Simulation summary

- Sc$_2$S$_2$BrI, neutral vacant Sc site (next to 2 I and 4 S) in a sheet, 36-atom supercell: GGA-PBEsol M$_{tot}$ per cell 0.982 μB, maximum local spin moment 0.143 μB
- Ni2GeSi (space group Pmc21), (010) surface, 5.6 Å film: r²SCAN WF 4.37 eV
- lanthanum platinum iodide (LaPtI) (space group P$\bar{3}$m1): PET-MAD-S 1.6+D3(BJ) (machine-learned potential) (remark: doubtful: it relaxed to a cell whose proportions differ from the given one's by over 8%) elastic modulus C$_{44}$ 9.59 GPa, Hill-averaged Poisson ratio 0.386
- Zn$_2$OS(110) slab (space group I$\bar{4}$2d), slab thickness = 8.7 Å: HSE calculated lowest direct bandgap 2.885 eV
- zirconium gold germanide (Zr$_4$AuGe) (space group P4/mcc): PET-OMat-S (machine-learned potential) VRH shear modulus G 34.18 GPa, Hill-averaged Young's modulus 93.01 GPa, elastic modulus C$_{11}$ 154.8 GPa, elastic modulus C$_{12}$ 96.45 GPa, elastic modulus C$_{13}$ 85.72 GPa, elastic modulus C$_{33}$ 155.2 GPa
- vanadium molybdenum selenide (V$_2$MoSe$_6$) (space group C2/m): r²SCAN+D3(BJ) mean interlayer spacing ⟨d⟩ 6.324 Å
- Co2BiO6 (space group P-31m), neutral Co interstitial, 27-atom cell: r²SCAN+rVV10 DOS within ~0.4 eV of E$_F$ 0.478 states/eV per atom, M$_{tot}$ per cell 0.000 μB, maximum local spin moment 0.000 μB
- SrCaAg2 (space group P4/mmm): GGA-PBEsol lowest ω$_{opt}$(Γ) (< 0 if imaginary) 66.06 cm^-1
- alpha-lithium iridate, Bi on the Ir site, site fraction 1/6: GGA-PBEsol DOS within ~0.4 eV of E$_F$ 0.280 states/eV per atom
- intermetallic SrCa$_2$Pt (space group Pnma), neutral O interstitial, supercell size: 32 atoms, reference: pure elements: optB86b-vdW (remark: doubtful: it includes the strain energy of another functional's geometry) formation energy -5.51 eV
- In$_3$NAsSb(010) slab (space group Cm), slab thickness = 6.1 Å: r²SCAN nearest-neighbor distance averaged over all atoms 2.333 Å, film thickness measured between the outermost atomic centers 5.116 Å, minimum distance between any two atoms 2.075 Å
- delafossite YCuO$_2$ (space group R$\bar{3}$m), Rh on the Cu site, 14.3% Rh doping: r²SCAN calculated energy separation between the highest filled and lowest empty states 0.859 eV
- intermetallic CsNa$_5$Bi$_2$ (space group P3m1): GGA-PBEsol (remark: without LO-TO splitting) ω$_{max}$(Γ) 193 cm^-1
- bcc indium: GGA-PBEsol mean atomic volume 25.9 Å³/atom; vs expt.: In (I4/mmm): volume 26.14 Å³/atom (diffraction)
- YVO4 (space group I41/amd), Ga substituting for V, 1 in 8: BEEF-vdW M$_{tot}$ per cell 2 μB, maximum local spin moment 0.323 μB
- B11 TiAu (space group P4/nmm), Al on the Ti site, site fraction 1/16: GGA-PBEsol energy of substitution 0.20 eV
- Ag$_2$CdSiSeTe$_3$ (space group Cm): HSE calculated energy gap 1.12 eV
- zirconium titanium tungsten silicide (Zr$_3$TiWSi$_3$) (space group P$\bar{6}$c2), Hf on the Ti site, site fraction 1/4: r²SCAN lattice constant a 7.775 Å, c-axis length 5.305 Å, ⟨d⟩ from the doped site to its 8 NNs 2.750 Å, ΔV$_{atom}$/V$_{atom}$ 0.943 %
- chalcopyrite silver aluminium telluride, Bi on the Te site, site fraction 1/16: SCAN+rVV10 (remark: doubtful: the run may have ended in a false, metastable or unconverged electronic or spin state) M$_{tot}$ per cell 0.005 μB, maximum local spin moment 0.001 μB
- GaAl$_3$P$_2$Sb$_2$ (space group Cm), Si on the P site (next to 2 Al and 2 Ga), site fraction 1/12: r²SCAN (remark: doubtful) energy of substitution 1.71 eV
- Ba2Mg4GaSn3 (space group P-4m2), neutral Mg vacancy (site 3 of 3), 30-atom cell: r²SCAN mean outward NN displacement Δr around the defect -0.320 Å, maximum change in position of a host atom 0.663 Å
- intermetallic Mg$_4$LaIr$_2$ (space group P4$_2$/mnm): LDA DOS within ~0.4 eV of E$_F$ 0.413 states/eV per atom
- indium tin antimonide (InSnSb) (space group P3m1), (11$\bar{2}$0) surface, slab thickness = 10.7 Å: r²SCAN+SOC DOS within ~0.2 eV of E$_F$ 0.405 states/eV per atom
- Pt8In (space group I4/mmm), (100) surface, 8.4 Å film: r²SCAN+SOC WF 5.19 eV
- intermetallic BaZnIn$_6$ (space group P4/mmm), neutral vacant In site (next to 5 In), supercell size: 32 atoms, reference: pure elements: LDA (remark: doubtful: it includes the strain energy of another functional's geometry) formation energy 0.63 eV
- intermetallic Ba$_2$Ir$_2$AlIn$_7$ (space group P2/m): GGA-PBEsol mean atomic volume 24.1 Å³/atom
- HfNb5B4 (space group P4/m): mBEEF E$_{form}$ -0.59 eV atom⁻¹
- intermetallic Nb$_2$W$_3$Mo$_2$ (space group R$\bar{3}$m), neutral vacant W site (next to 6 Mo and 2 W), supercell size: 28 atoms, reference: pure elements: HSE (remark: doubtful: it includes the strain energy of another functional's geometry) formation energy 5.70 eV
- Ga$_5$AlN$_2$As$_4$ (space group Cm), C on the N site (site 1 of 2), site fraction 1/6: HSE (remark: doubtful: it includes the strain energy of another functional's geometry) energy of substitution 1.68 eV
- Hf2Pt9Ga (space group P4/mmm), neutral Pt vacancy (site 2 of 4), 24-atom cell, from the pure elements: HSE (remark: doubtful: it includes the strain energy of another functional's geometry) formation energy 2.34 eV
- intermetallic PdNi$_3$Ga$_3$Al (space group R3), neutral Ga antisite on the Pd site, supercell size: 32 atoms, reference: pure elements: LDA (remark: doubtful: it includes the strain energy of another functional's geometry) formation energy 1.36 eV
- Mg3HgSe4 (space group P-43m): WC mean atomic volume 27.2 Å³/atom